Calculated properties

At the TPSS level, the (010) surface of CdSb [Pbca] (8.3 Å film) shows an ionization energy of 4.5 eV.

At the LDA level, a (111)-oriented antifluorite K2S surface (8.6 Å slab) shows an ionization energy of 3.1 eV.

According to PBE, a (0001)-oriented beta-Sn3N4 surface (3.5 Å slab) has an ionization energy of 6.1 eV. Measurements on Sn3N4 (Fd-3m) find an ionisation energy of 5.9 eV (film).

At the LDA level, a (110)-oriented zinc-blende HgSe surface (8.7 Å slab) shows an ionization energy of 5.5 eV. In the lab, HgSe (F-43m) shows an ionisation energy of 5.8 eV (photoelectric threshold).